Computed values

DFT (LDA) predicts that KSe$_{3}$Cl (R3m) has a calculated band gap of 0.47 eV.
optB86b-vdW gives Na$_{2}$CaNI (P4/mmm) an enthalpy of formation of -0.79 eV per atom.
DFT-r2SCAN gives rock-salt RbI (at 1 GPa) a T$_{m}$ of 960.0 K. Experimentally, RbI (Fm-3m) at ambient pressure has a melting point of 642 °C (phase diagram study).
DFT-PBEsol predicts that Ti$_{6}$CN$_{5}$ (P2/m) (+3% uniaxial strain along [010]) has a strain-induced change in total energy of 11.58 meV atom⁻¹ and a σ$_{uniaxial}$ (tensile > 0) of 13.34 GPa.
DFT-PBEsol gives SrAl2TiO6 (P4/mmm) an enthalpy of formation of -2.70 eV per atom.
GLLB-SC predicts that SnSi$_{3}$O$_{8}$ (C2/m) (+0.5% biaxial strain in the (100) plane) has a calculated direct band gap of 5.984 eV.
revPBE predicts that GaB$_{2}$As$_{3}$ (Imm2) (-0.5% biaxial strain in the (001) plane) has a calculated direct band gap of 1.064 eV.
DFT-PBE gives Hf$_{6}$NiSb$_{2}$ (P-62m) (+1% biaxial strain in the (0001) plane) an electronic DOS in a window of about ±0.2 eV centered on the Fermi energy of 0.533 states/eV per atom.
MACE-MPA-0 (machine-learned potential) predicts that Hf$_{2}$Ge (I4/mcm) (+2% biaxial strain in the (001) plane) has a volume of 19.9 Å³/atom.
DFT-PBE gives ZrWN2 (P-6m2) (+2% uniaxial strain along [0001]) an electronic DOS in a window of about ±0.2 eV centered on the Fermi energy of 0.159 states/eV per atom, an avg. Fermi velocity v$_{F}$ of 2.945 10⁵ m/s, a strain-induced change in total energy of 5.041 meV atom⁻¹ and a σ$_{uniaxial}$ (tensile > 0) of 7.737 GPa.
DFT-PBE predicts that PbAl$_{2}$SnO$_{6}$ (P4/mmm) has a volume of 10.8 Å³/atom.
DFT-r2SCAN predicts that L10 FePt (+1.6% biaxial strain in the (001) plane) has a total magnetic moment per atom of 1.80 μB per atom. When unstrained FePt (P4/mmm) is measured, the net moment is 1.7 μB/atom.